DFT results

layered CoLiO2 (R-3m) by PBEsol → mean atomic volume 7.9 Å³/atom [measured: volume 8.04 Å³/atom (298 K, diffraction)]
AuAgPb3 (C2), on the lattice of AuAgSn3 by r²SCAN → electronic density of states near the Fermi level (within about 0.2 eV) 0.359 states/eV per atom
AuMnSi (F-43m) by PBE → lowest q = 0 optical phonon frequency ν_opt (minus sign if imaginary) 196.0 1/cm
Pt4Ni4Ge3V5 (Pm) by RPBE → calculated Eg 0.00 eV
BMn5Pd15 (P4mm) by PBE → mean atomic volume 14.9 Å³/atom
Na6Sn2Zn (C2/m), +1.2% biaxial strain in the (010) plane by PBEsol → calculated Eg 0.00 eV
CO2 (C2/c) by PBE → average distance from the C site to its 4 nearest neighbors 1.398 Å
GaIn3Se4 (I-42m), +1.5% uniaxial strain along [001] by PW91 → energy difference ΔE with respect to the unstrained lattice 1.170 meV per atom, uniaxial stress σ (positive in tension) 0.932 GPa
MoN2W (P-3m1), at 8 GPa by PET-OMAD-S (machine-learned potential) → mean atomic volume 9.7 Å³/atom
CoCu2Mo (Amm2), +1% uniaxial strain along [100] by PBE → mean atomic volume 12.7 Å³/atom
CaCdO2 (P4/mmm) by WC → mean atomic volume 14.3 Å³/atom
Pb3ZrTi2O9 (Cmm2), +6.75% shear strain between [010] and [100] by PBE (remark: doubtful) → hole conductivity effective mass (directional harmonic mean) 0.559 m_0
ReS4W (P-6m2) by PBE (remark: doubtful: it includes the strain energy of another functional's geometry) → enthalpy of formation -0.59 eV per atom
GeSi11 (C2) by PBE → mean atomic volume 20.8 Å³/atom
Ge2ZrTiO6 (P4mm) by SevenNet-0 (machine-learned potential) → enthalpy of formation -2.24 eV per atom
CsCuLi2O2 (I4/mmm) by AM05 → enthalpy of formation -1.24 eV per atom
ScTiC2 (R-3m), +2% uniaxial strain along [0001] by PBEsol → length of lattice vector a 3.118 Å, c 15.88 Å, theoretical density 4.353 g/cm3, average nearest-neighbour interatomic distance 2.205 Å, shortest Ti–neighbor distance in the first coordination shell 2.173 Å, longest Ti bond length in the first coordination shell 2.173 Å
CoNiW4 (R-3m) by EAM (force field) (remark: doubtful: it relaxed to a cell whose proportions differ from the given one's by over 8%) → bulk modulus 203 GPa
NW (P-6m2), on the lattice of TaN by PBEsol → elastic stiffness coefficient c13 217.0 GPa, elastic stiffness coefficient c33 650.7 GPa, elastic stiffness coefficient c44 84.88 GPa, VRH Poisson's ratio 0.309, aggregate compressional wave velocity VP 5.715 km/s, polycrystalline shear wave velocity 3.006 km/s
CsFN2W (P4/mmm) by PBEsol → electronic density of states near the Fermi level (within about 0.2 eV) 0.366 states/eV per atom
zinc blende GeSi (F-43m), +1% biaxial strain in the (001) plane, other dimensions held by r²SCAN (remark: without LO-TO splitting) → top zone-centre optical mode 407 1/cm [measured: Si0.5Ge0.5 (diamond-type random alloy, Fd-3m): highest zone-centre phonon 490 cm⁻¹ (film, 300 K, Raman scattering)]
C3Cr4N (Pm-3m) by r²SCAN (remark: not the ground state; doubtful) → enthalpy of formation -0.14 eV per atom
VW (Cmmm), -3% biaxial strain in the (001) plane by PBE → mean atomic volume 14.4 Å³/atom
SnGeSe4 (Cmmm) by MACE-MPA-0 (machine-learned potential) → lowest q = 0 optical phonon frequency ν_opt (minus sign if imaginary) -57.99 1/cm